Simulation summary

formula	space group	system	method	remark	result	observed
MAX-phase V$_{2}$GeC	-	-	HSE06+D3	-	shear modulus of a randomly oriented polycrystal 138 GPa; effective isotropic Young modulus Y 347 GPa; Poisson's ratio of a randomly oriented polycrystal 0.260; stiffness matrix element C11 362 GPa; stiffness matrix element C12 158 GPa; stiffness matrix element C13 186 GPa	-
orthorhombic Cr$_{2}$SiO$_{4}$	Fddd, #70	-	B3LYP	-	spin magnetic moment μ$_{S}$ on the chromium atom 2.99 μB	-
rhombohedral InO$_{3}$H$_{3}$	R$\bar{3}$, #148	-	vdW-DF2	-	average volume per atom 9.9 Å3/atom	-
hexagonal V$_{6}$BaO$_{11}$	P6$_{3}$/mmc, #194	-	LAK	-	lattice parameter along the a axis 5.860 Å; c 13.400 Å	-
cubic TiSrO$_{3}$	-	-	vdW-DF-cx	-	formation energy from the elements -3.34 eV atom⁻¹	formation enthalpy -1680.7 kJ/mol (298 K)
cubic SnBaO$_{3}$	Pm$\bar{3}$m, #221	-	optB88-vdW	-	lattice parameter along the a axis 4.159 Å	a = 4.1 Å (perovskite)
tetragonal Au$_{2}$Tm	I4/mmm, #139	-	AM05	-	lattice parameter along the a axis 3.631 Å; c 8.854 Å	a = 3.644, c = 8.896 Å (diffraction)
Pb7O4(BO3)Br3	C2/c	-	revTPSS	-	average volume per atom 21.5 Å3/atom	volume 21.17 Å³/atom (293 K, diffraction)
orthorhombic ZnBi$_{2}$B$_{2}$O$_{7}$	Pba2, #32	geometry: r2SCAN	DFT-HSE06	-	calculated smallest valence-to-conduction band separation at the same k-point 3.95 eV	-
1T-HfTe2	P-3m1	-	optB88-vdW	-	calculated band gap E$_{g}$ 0.00 eV	-
CePO4	P21/c	-	optB86b-vdW	-	spin magnetic moment μ$_{S}$ on the cerium atom 0.94 μB	-
h-MnYO$_{3}$	P6$_{3}$cm, #185	-	HSEsol	-	lattice parameter along the a axis 6.067 Å; c 11.316 Å	a = 6.13, c = 11.505 Å (hexagonal, 298 K)
orthorhombic SbSeI	Pnma, #62	after r2SCAN+rVV10 structural relaxation	an optimally tuned hybrid with spin-orbit coupling	-	calculated smallest valence-to-conduction band separation at the same k-point 2.10 eV	-
cotunnite-type ThS$_{2}$	-	-	PET-OMATPES (a learned potential that was trained on r2SCAN), at its own relaxed structure and not DFT's	-	formation energy from the elements -2.29 eV atom⁻¹	formation enthalpy -626.3 kJ/mol, or -2.164 eV/atom (298 K)
cubic Fe$_{4}$LaSb$_{12}$	Im$\bar{3}$, #204	-	PBE0	perhaps far from converged in the k-mesh	shear modulus of a randomly oriented polycrystal 46.9 GPa; effective isotropic Young modulus Y 113 GPa; Poisson's ratio of a randomly oriented polycrystal 0.209; stiffness matrix element C11 134 GPa; stiffness matrix element C12 30.8 GPa; stiffness matrix element C13 30.8 GPa	shear modulus 57 GPa (skutterudite, 298 K, 99% dense), Young's modulus 141 GPa (ultrasound and nanoindentation), Poisson's ratio 0.23 (skutterudite, 298 K, 99% dense)
gamma-Ni$_{31}$Si$_{12}$	-	-	r2SCANh	-	stiffness matrix element C33 327 GPa; stiffness matrix element C44 68.2 GPa; stiffness matrix element C66 77.8 GPa	-
tetragonal PbLi$_{2}$GeS$_{4}$	I$\bar{4}$2m, #121	-	rVV10	-	lattice parameter along the a axis 6.546 Å; c 7.990 Å	a = 6.522, c = 7.76 Å (tetragonal, 173 K)
hexagonal Ti$_{3}$GeC$_{2}$	P6$_{3}$/mmc, #194	-	vdW-DF-cx	-	stiffness matrix element C33 346 GPa; stiffness matrix element C44 144 GPa; stiffness matrix element C66 138 GPa	-
filled skutterudite CeFe4P12	Im-3	-	r2SCAN+D3	-	formation energy from the elements -0.66 eV atom⁻¹	-
RbFeMo2O8	P-3m1	-	MS2	without LO-TO splitting	highest Γ-point phonon frequency 955 cm^-1	-
C15 Al$_{2}$Y	-	-	B3LYP	-	formation energy from the elements -0.61 eV atom⁻¹	formation enthalpy -160.4 kJ/mol, or -0.5542 eV/atom (Calvet calorimetry)
orthorhombic Cs$_{2}$SO$_{4}$	-	-	DFT-HSE06	-	lattice parameter along the a axis 8.390 Å; length of lattice vector b 6.297 Å; c 11.078 Å	a = 6.26 Å (oP28, on the paper's own axes)
MnNi	P4/mmm	-	AM05	-	spin magnetic moment μ$_{S}$ on the manganese atom 2.79 μB; spin magnetic moment μ$_{S}$ on the nickel atom 0.00 μB	MnNi (ordered, alternate (001) Ni and Mn layers): ordered moment 4 μB (for Mn, neutron diffraction)
HgCl	I4/mmm	on the r2SCAN+rVV10 structure	mBJ	-	calculated smallest valence-to-conduction band separation at the same k-point 3.60 eV	-